crystal, space group, experimental value, method, ΔEf [eV per atom]
PdAg4Au7, P-1, -, DFT (r2SCAN), -0.09
Ca3LaSe4, Cmmm, -, r2SCAN+rVV10, -2.28
tetragonal Ag2 Ga1 Ge1 La1, "P4/nmm, no. 129", -, DFT (r2SCAN), -0.46
orthorhombic Fe1 Ge2 Mn1 Sc2, "Ibam, no. 72", -, DFT (r2SCAN), -0.63
HgMnF6, R-3, -, r2SCAN+U, -2.21
CsCaNpBr6, P-31c, -, r2SCAN+U, -2.11
orthorhombic Au2 Ca3 Mg1, "Immm, no. 71", -, DFT (r2SCAN), -0.61
tetragonal Ge3 La2 Mn1 Rh4, "P-4m2, no. 115", -, DFT (r2SCAN), -0.89
SrMg6Ga2, P4/mmm, -, DFT (r2SCAN), -0.21
Ti3MnCu2Al3, P-62m, -, DFT (r2SCAN), -0.27
orthorhombic Ni1 Sn1, "Pbam, no. 55", Ni1 Sn1 (phase not stated): formation enthalpy -62.7 kJ/mol (298 K), DFT (r2SCAN), -0.19
orthorhombic Ni1 Pt1, "Pmmm, no. 47", "Ni1 Pt1 (P4/mmm): formation enthalpy -19 kJ/mol (298 K, calorimetry)", DFT (r2SCAN), -0.03
orthorhombic Se6 Sn1 Y3, "Cmc2_1, no. 36", -, r2SCAN+rVV10, -1.69
triclinic F8 Hg1 La1 Na2, "P-1, no. 2", -, DFT (r2SCAN), -2.90
cubic Dy3 Se4, "I-43d, no. 220", -, DFT (r2SCAN), -2.06
LaRu2GeAs, I4mm, -, DFT (r2SCAN), -0.83
tetragonal Ag1 Cu3 Hf2, "P4mm, no. 99", -, DFT (r2SCAN), -0.07
YTaSn, P4/nmm, -, DFT (r2SCAN), -0.47
monoclinic K3 O6 Sm1 Tb2, "C2/m, no. 12", -, DFT (r2SCAN), -2.98
monoclinic Cs1 K1 S3 Zr1, "C2/c, no. 15", -, r2SCAN+rVV10, -1.74
rhombohedral Cu1 Pd2 Pt2, "R-3m, no. 166", -, DFT (r2SCAN), 0.00
triclinic C15H17AuBrN5, "P-1, no. 2", -, r2SCAN+rVV10, -0.03
cubic Cd1 Ni4 Yb1, "F-43m, no. 216", -, DFT (r2SCAN), -0.23
orthorhombic Al2 Pd5 Zn1, "Pbam, no. 55", -, DFT (r2SCAN), -0.75